Within MACE-MPA-0 (machine-learned potential), intermetallic MnPd$_{5}$ (space group P4/mmm) (remark: not the ground state; without LO-TO splitting) is found to have a top zone-centre optical mode of 228 cm⁻¹.

CaLaNiCu (space group Amm2) (-3% uniaxial strain along [001]) was studied in DFT-r2SCAN, where its mean atomic volume equals 23.0 Å³/atom.

orthorhombic NiGe ((001) biaxial strain, ε$_{∥}$ = -3%, ε$_{⊥}$ = 0) was studied in rMS-RPBEl, where its density of states within about 0.2 eV of the Fermi energy equals 0.307 states/eV per atom.

intermetallic NbRh$_{2}$Zn (space group I4/mmm) was studied in PET-OMat-S (machine-learned potential), where its Voigt–Reuss–Hill shear modulus equals 69.94 GPa, its isotropic Young's modulus in the Voigt–Reuss–Hill (VRH) scheme equals 188.2 GPa, its elastic tensor component C$_{11}$ equals 256.0 GPa, its elastic tensor component C$_{12}$ equals 160.2 GPa, its elastic tensor component C$_{13}$ equals 184.1 GPa and its elastic tensor component C$_{33}$ equals 264.6 GPa.

Within DFT-HSE06, Ga2Al2N3P (space group Cmm2) is found to have a frequency of the lowest Γ-point optical mode (negative values denote imaginary frequencies) of 156.0 cm⁻¹.

Ga$_{4}$NP$_{2}$As (space group I$\bar{4}$2m) (sheared by +1.8% between the [110] and [001] axes) was studied in DFT-HSE06, where its avg. NN distance r$_{NN}$ equals 2.140 Å, its shortest bond length from N to its first coordination sphere equals 1.992 Å and its maximum first-shell bond length around nitrogen equals 2.005 Å.

intermetallic TaPd (space group P4/nmm) (uniaxial [100] strain of -0.8%) was studied in DFT-PBEsol (remark: without LO-TO splitting), where its top zone-centre optical mode equals 197 cm⁻¹.

Within DFT-r2SCAN, Sr$_{4}$O$_{3}$F$_{2}$ (space group C2/m) is found to have an average electron effective mass of 0.51 m0.

intermetallic AlLaSn (space group P4/nmm) was studied in MACE-MPA-0 (machine-learned potential), where its E$_{form}$ equals -0.45 eV atom⁻¹.

In2Al2NP3 (space group Amm2) (-1.5% biaxial strain in the (001) plane) was studied in DFT-r2SCAN, where its a equals 3.832 Å, its cell parameter along the b axis equals 7.521 Å, its c lattice constant equals 10.98 Å, its D$_{calc}$ equals 4.099 g cm⁻³, its avg. NN distance r$_{NN}$ equals 2.212 Å and its shortest bond length from Al to its first coordination sphere equals 1.940 Å.

BaSrZn (space group P4/mmm) was studied in DFT-PBEsol, where its elastic tensor component C$_{33}$ equals 26.98 GPa, its elastic tensor component C$_{44}$ equals 11.40 GPa, its free-carrier plasma energy averaged over all directions equals 3.402 eV, its basal-plane Drude plasma energy ħω_p equals 3.691 eV, its c-axis Drude plasma frequency equals 2.732 eV and its ρ × λ (directional average) equals 18.41 10⁻¹⁶ Ω m².

Within OFR2, intermetallic PdNiIn$_{2}$ (space group Fm$\bar{3}$m) is found to have a mean atomic volume of 16.1 Å³/atom.

intermetallic LaYRh$_{2}$ (space group Pm) was studied in DFT-r2SCAN, where its D$_{calc}$ equals 8.079 g cm⁻³, its avg. NN distance r$_{NN}$ equals 2.866 Å, its mean La–neighbor distance (7 nearest neighbors) equals 3.009 Å and its mean Y–neighbor distance (7 nearest neighbors) equals 2.985 Å.

Within DFT-PBEsol, intermetallic YNbGa (space group P4/nmm) is found to have an electron-phonon resistivity at 300 K of 33.0 micro-ohm cm.

half-Heusler MgPtSb was studied in LAK, where its mean atomic volume equals 21.3 Å³/atom.

the scandium gallium nitride Sc$_{6}$Ga$_{2}$N (space group Fm$\bar{3}$m) was studied in PET-OMat-S (machine-learned potential) (remark: without LO-TO splitting), where its top zone-centre optical mode equals 477 cm⁻¹.

Within optB86b-vdW, Ge$_{2}$BiInSe$_{5}$ (space group Cm) (remark: doubtful: it includes the strain energy of another functional's geometry) is found to have an E$_{form}$ of -0.30 eV atom⁻¹.

Within DFT-PBEsol, the lead zirconium oxide PbZrO$_{3}$ (space group R$\bar{3}$) (remark: doubtful: two programs disagree under PBEsol) is found to have a mean κ$_{lat}$ (T = 300 K) of 3.756 W/mK, a κ$_{L}$ (⊥ c, 300 K) of 5.108 W/mK and an average lattice thermal conductivity of the isotopically pure crystal at 300 K of 3.767 W/mK. In experiments on PbZrO3 (Pbam), the thermal conductivity is 0.0136 W/(cm K), or 1.36 W/(m K) (ceramic, 345.2 K, 74.5% dense, measured in vacuum).

monoclinic PbN3Cl (space group P2_1/m) (uniaxially strained by +2.4% along [001], zero transverse strain) was studied in HISS, where its calculated lowest direct bandgap equals 4.201 eV.

Ta2ZrC3 (space group P4/nmm) was studied in BLYP, where its E$_{form}$ equals -0.78 eV atom⁻¹.

Within r²SCAN+D4, 3R-AgAlO$_{2}$ (biaxially strained by +0.8% in the (10$\bar{1}$0) plane) (remark: without LO-TO splitting) is found to have a top zone-centre optical mode of 705 cm⁻¹. Measurements on unstrained AgAlO2 (3-layer polytype, R-3m) find a highest zone-centre phonon of 711 cm⁻¹ (powder, Raman).

ScIn2AlN4 (space group C2/m) was studied in mBJ, where its reciprocal of the direction-averaged inverse hole effective mass equals 0.587 m0.

Within DFT-PBEsol, CdAlSiN3 (space group P21) is found to have a reciprocal of the direction-averaged inverse hole effective mass of 1.182 m0, a Voigt–Reuss–Hill shear modulus of 100.7 GPa, an isotropic Young's modulus in the Voigt–Reuss–Hill (VRH) scheme of 257.3 GPa, a Poisson's ratio (Hill) of 0.278 and a speed of sound (longitudinal, polycrystalline) of 7.996 km/s.

Within DFT-HSE06, the gold vanadium selenide Au$_{3}$VSe$_{4}$ (space group P$\bar{4}$3m) ((110) biaxial strain, ε$_{∥}$ = +1.5%, ε$_{⊥}$ = 0) (remark: without LO-TO splitting) is found to have a top zone-centre optical mode of 298 cm⁻¹.